formula; space group; case; expt.; functional; cell volume per atom [Å³ per atom]
K2TaCl6 (potassium hexachlorotantalate(IV)); Fm-3m; +3% uniaxial strain along [110]; unstrained K2TaCl6 (Fm-3m): volume = 27.72 Å³/atom (293 K, diffraction); PET-MAD-S 1.6 (machine-learned potential); 27
CuInH2O2; P-4m2; -; -; PBE; 11
NaW3O9; P6/mmm; -; -; PET-OMAD-S (machine-learned potential); 14
ordered In0.5Ga0.5; C2/m; -; -; RPBE; 25
HfZnO3; R3c; -; -; PBE; 12
Cu3S2Se; P-6m2; -4.5% biaxial strain in the (0001) plane; -; PBEsol; 16
PbCd5Te6; C2/m; -; -; PET-MAD-S 1.6 (machine-learned potential); 29
SnAgAu2; P-6m2; -2% biaxial strain in the (0001) plane; -; LDA; 20
Ga5AlN6; P31m; +0.75% biaxial strain in the (0001) plane; -; PBE; 12
ordered Cd0.5Hg0.5S0.5Se0.5; R3m; -1.5% uniaxial strain along [0001]; -; PBEsol; 27
ordered Hf0.25Zr0.5Ti0.25O2; I-42m; +1.6% uniaxial strain along [001]; -; PET-MAD-S 1.6 (machine-learned potential); 11
CoNiSi2; P21; -; -; PET-OMat-S (machine-learned potential); 11
CuAg3Cl2Br2; R-3m; at 2 GPa; -; GFN1-xTB (tight binding); 21
VSn4S9Se; P3m1; -; -; PBE+D3(BJ); 22
rock-salt tantalum carbide; Fm-3m; -; volume = 11.04 Å³/atom (diffraction); PBEsol; 11
β-Pd3Mg; Pm-3m; -; -; CHGNet 0.3.0 (machine-learned potential); 16
ordered Sn0.5Ge0.5O2; Cmmm; -2% biaxial strain in the (001) plane; -; PBEsol; 11
AlGa2As3; P3m1; -; -; PBEsol; 23
ordered AlP0.5As0.5; R3m; at 8 GPa; -; LAK; 20
Sn2Mn3Ti3; P-6m2; -; -; MACE-MPA-0 (machine-learned potential); 16
GeBiSbSe4; I-4m2; -; -; RPBE; 29
Ti2HfBa3O9; P-3m1; -; -; MACE-MPA-0 (machine-learned potential); 14
Cu4SrAs2; R-3m; -3% biaxial strain in the (0001) plane; unstrained Cu4SrAs2 (R-3m): volume = 17.08 Å³/atom (diffraction); r²SCAN; 16
cubic BaZrO3; Pm-3m; +1% biaxial strain in the (111) plane; unstrained BaZrO3 (Pm-3m): volume = 14.73 Å³/atom (diffraction); PBEsol; 15